With LDA, we obtain for ScGaAlInO₆ in R3 (+0.75% uniaxial strain along [0001]) a calculated smallest direct gap of 3.289 eV.
With PBE, we obtain for LiCuZrS3 in Cmcm (+0.75% biaxial strain in the (001) plane) a calculated smallest direct gap of 0.562 eV.
Experiment gives CsCl (Pm-3m) a band gap of 8.3 eV. With PBE+D4, we obtain for CsCl in F4̄3m a calculated smallest direct gap of 4.702 eV.
With HSE06, we obtain for cristobalite-type BPO₄ a calculated smallest direct gap of 9.596 eV.
Calculations on BaSr₂P₂O₈ in R3̄m (+4.5% biaxial strain in the (0001) plane) with RPBE yield a calculated smallest direct gap of 5.283 eV.
Calculations on WMo₃O₁₂ in Pm with HSE06 yield a calculated smallest direct gap of 3.587 eV.
Calculations on FeAs2 in Pnnm with GW (G0W0 from PBE) yield a calculated smallest direct gap of 0.609 eV.
With GLLB-SC, we obtain for HfZr₂TiO₈ in P2 (+0.75% shear strain between [010] and [001]) a calculated smallest direct gap of 5.461 eV.
Measurements on ScN (rock-salt, Fm-3m) find a smallest direct gap of 2.1 eV. Calculations on ScN in P63/mmc with GW (G0W0 from PBE) yield a calculated smallest direct gap of 2.103 eV.
When unstrained GaN (2H, P63mc) is measured, the band gap is 3.4 eV. Calculations on wurtzite GaN (-1.5% uniaxial strain along [0001], other dimensions held) with GW (G0W0 from PBE) yield a calculated smallest direct gap of 3.227 eV.
With AM05, we obtain for LaYAl2O6 in R32 a calculated smallest direct gap of 4.554 eV.
As measured, SiO2 (P42/mnm) has an optical gap of 8.75 eV (single crystal, 290 K, optical absorption threshold). With r2SCAN, we obtain for alpha-cristobalite SiO₂ in P4₁2₁2 a calculated smallest direct gap of 6.147 eV.
Calculations on a freestanding sheet of WMoSe₄ (+0.8% biaxial strain in its plane) with optB86b-vdW yield a calculated smallest direct gap of 1.401 eV.
Calculations on ScOF in R3̄m with HSE03 yield a calculated smallest direct gap of 6.042 eV.
With PBE0@PBE, we obtain for HfZrO₄ in Cmmm a calculated smallest direct gap of 6.473 eV.
Calculations on Te₂MoO₉ in Cmmm (on the lattice of W2MoO9) with PBEsol (remark: doubtful: the gap is so narrow that the bands may be crossed or inverted) yield a calculated smallest direct gap of 1.208 eV.
In the lab, unstrained In2Te3 (F-43m) shows a smallest direct gap of 1.14 eV (298 K). With HSE06@PBE, we obtain for In₂Te₃ in Cc (on the lattice of Ga2Te3) a calculated smallest direct gap of 0.764 eV.
With r2SCAN+rVV10, we obtain for BaPbTi₂O₆ in Pmm2 (+1.6% biaxial strain in the (010) plane, other dimensions held) a calculated smallest direct gap of 2.542 eV.
With r2SCAN, we obtain for Al2BN3 in P63mc a calculated smallest direct gap of 5.138 eV.
With r2SCAN+rVV10, we obtain for ZnSnF₆ in Pm (-3% biaxial strain in the (100) plane) a calculated smallest direct gap of 3.049 eV.
Calculations on Ge2ZrSnO6 in R3m (-1% biaxial strain in the (10-10) plane) with LAK yield a calculated smallest direct gap of 3.075 eV.
With PBEsol, we obtain for Mg2ZrTiO6 in P4/mmm a calculated smallest direct gap of 0.917 eV.
With GW (G0W0 from PBE), we obtain for BaSrHf₂O₆ in Fm3̄m (-3.6% biaxial strain in the (001) plane) a calculated smallest direct gap of 5.109 eV.
With r2SCAN, we obtain for Pb₃ZrTi₂O₉ in Pm (+4.5% shear strain between [100] and [010]) a calculated smallest direct gap of 2.738 eV.
In experiments on Sn3N4 (Fd-3m), the band gap is 1.6 eV (γ, spinel, direct, approximate). Calculations on spinel Sn₃N₄ with LDA yield a calculated smallest direct gap of 0.183 eV.
With PBE0@PBE, we obtain for a freestanding sheet of Mo₂SSe₃ (+0.75% biaxial strain in its plane) a calculated smallest direct gap of 2.592 eV.
With PBEsol, we obtain for PbSrF2I2 in R-3m (on the lattice of BaSrF2I2) a calculated smallest direct gap of 3.016 eV.
Calculations on MoCr₂Si₆ in C222 (+0.5% biaxial strain in the (010) plane) with PBEsol yield a calculated smallest direct gap of 0.423 eV.
With HSE06@PBE, we obtain for LaSO in Cmce (-1.5% biaxial strain in the (001) plane) a calculated smallest direct gap of 3.172 eV.
In experiments on SnO2 (Pbcn), the band gap is 3.74 eV (film, optical transmission). Calculations on alpha-PbO2-type SnO₂ with PBE+U yield a calculated smallest direct gap of 0.783 eV.
With PBE, we obtain for HfTi3O8 in Pm a calculated smallest direct gap of 3.093 eV.
Calculations on Ba₂ZrTiO₆ in Amm2 (+3% biaxial strain in the (001) plane, other dimensions held) with PBE yield a calculated smallest direct gap of 3.058 eV.